Computed values

## B20 MnSi
DFT (LDA) results
density of states within about 0.2 eV of the Fermi level: 0.830 states/eV per atom
spin polarisation near the Fermi level: -18.21 %
largest spin moment on one atom: 0.833 μB
observed: ordered moment 0.4 μB (B20, for Mn, approximate, helical ordered state)

## L10 FePt
DFT-PBE results
density of states within about 0.2 eV of the Fermi level: 0.617 states/eV per atom
mean Fermi velocity: 5.213 10⁵ m/s
spin polarisation near the Fermi level: -36.47 %
largest spin moment on one atom: 2.828 μB
observed: ordered moment 2.8 μB (for Fe, by neutron diffraction, on a bulk sample)

## FeSb₂, (010)-oriented film, about 13 Å thick
DFT-PBEsol results
remark: doubtful
density of states within about 0.2 eV of the Fermi level: 0.701 states/eV per atom

## (101̄0)-oriented NiAs-type PtSb surface (P6₃/mmc), 7.3 Å film
DFT-PBE results
density of states within about 0.2 eV of the Fermi level: 0.743 states/eV per atom

## (112̄0)-oriented ZrTiN₂ surface (R3̄m), 7.7 Å film
DFT (LDA) results
remark: doubtful
density of states within about 0.2 eV of the Fermi level: 0.483 states/eV per atom

## MoPt₂, (001)-oriented film, about 12 Å thick, with Ag for the outermost Pt
DFT-PBEsol results
density of states within about 0.2 eV of the Fermi level: 0.753 states/eV per atom

## (001)-oriented Ni₂PAsS₂ surface (P2₁), 11.3 Å film
DFT-PBE results
density of states within about 0.2 eV of the Fermi level: 0.496 states/eV per atom

## (110)-oriented Ti₂MnCo surface (P4/mmm), 8.3 Å film
DFT-PBE results
remark: doubtful
density of states within about 0.2 eV of the Fermi level: 1.088 states/eV per atom

## FeCoB2 (Amm2), (010) surface, 7.2 Å film
r2SCAN+rVV10 results
density of states within about 0.2 eV of the Fermi level: 0.589 states/eV per atom
spin polarisation near the Fermi level: -37.88 %
largest spin moment on one atom: 2.615 μB

## α-MoB2 (P6/mmm)
DFT-r2SCAN results
density of states within about 0.2 eV of the Fermi level: 0.478 states/eV per atom
mean Fermi velocity: 6.688 10⁵ m/s

## (001)-oriented PbBi surface (Fm3̄m), 9.6 Å film
DFT-PBEsol results
remark: doubtful
density of states within about 0.2 eV of the Fermi level: 0.742 states/eV per atom

## (001)-oriented B19 MoPt surface, 4.9 Å film
DFT (LDA) results
density of states within about 0.2 eV of the Fermi level: 0.819 states/eV per atom

## (010)-oriented CoFe surface (Cmmm), 4.0 Å film
RPBE results
density of states within about 0.2 eV of the Fermi level: 0.796 states/eV per atom
spin polarisation near the Fermi level: -59.24 %
largest spin moment on one atom: 2.863 μB

## (001)-oriented MnS₂ surface (Pa3̄), 5.4 Å film
DFT-PBE results
remark: doubtful
density of states within about 0.2 eV of the Fermi level: 0.142 states/eV per atom
spin polarisation near the Fermi level: -99.46 %

## (100)-oriented CaMn₂Ge₂ surface (I4/mmm), 5.9 Å film
DFT (LDA) results
density of states within about 0.2 eV of the Fermi level: 0.777 states/eV per atom
spin polarisation near the Fermi level: -26.73 %
largest spin moment on one atom: 3.340 μB

## (100)-oriented epsilon-AuSn₂ surface, 10.6 Å film
DFT-r2SCAN results
density of states within about 0.2 eV of the Fermi level: 0.430 states/eV per atom

## (101)-oriented BaCu₂As₂ surface (I4/mmm), 11.8 Å film
PBE+D3(BJ) results
density of states within about 0.2 eV of the Fermi level: 0.440 states/eV per atom

## NbW₂Mo (Imm2)
DFT-PBEsol results
density of states within about 0.2 eV of the Fermi level: 0.424 states/eV per atom
mean Fermi velocity: 7.519 10⁵ m/s

## RuP, (100)-oriented film, about 8 Å thick
DFT-r2SCAN results
density of states within about 0.2 eV of the Fermi level: 0.743 states/eV per atom

## (110)-oriented Cr₃Te surface (Fm3̄m), 8.3 Å film
DFT (LDA) results
density of states within about 0.2 eV of the Fermi level: 1.083 states/eV per atom
spin polarisation near the Fermi level: 15.27 %
largest spin moment on one atom: 1.042 μB

## (112̄0)-oriented HfMoCN surface (P3m1), 9.0 Å film
DFT-r2SCAN results
density of states within about 0.2 eV of the Fermi level: 0.531 states/eV per atom

## HfZrSi₂ (Pmc2₁)
DFT-PBE results
density of states within about 0.2 eV of the Fermi level: 0.250 states/eV per atom

## Nb₂Mo₃ (C2/m)
r2SCAN+SOC results
density of states within about 0.2 eV of the Fermi level: 0.523 states/eV per atom

## Mn₂CuSn (Ama2)
rev-vdW-DF2 results
density of states within about 0.2 eV of the Fermi level: 0.779 states/eV per atom
spin polarisation near the Fermi level: -1.99 %
largest spin moment on one atom: 2.516 μB